Benchmark for Na4Mg(SCN)6 (P-31c)

### Volume
| source | value | notes |
|---|---|---|
| DFT (r2SCAN) | 19.31 Å³/atom | calculated |
| expt. | 19.66 Å³/atom | diffraction |